The (10-10) surface of wurtzite SiGe (P63mc) (6.8 Å film, hydrogen-capped) was studied in HSE06@PBE (remark: doubtful: differences from other cells or methods may come from unequal k-meshes, smearings or other settings), where its computed E_gap equals 1.7 eV. In experiments on Si0.5Ge0.5 (alloy, amorphous), the optical gap is 1.43 eV (film, hydrogenated a-Si,Ge:H, about 50 at.% Ge, magnetron sputtered, Tauc plot).
diantimony trisulfide (R-3m) was studied in PBE+D3(BJ), where its V/N equals 24 Å³/atom. As measured, Sb2S3 (Pnma) has a volume of 24.16 Å³/atom (diffraction).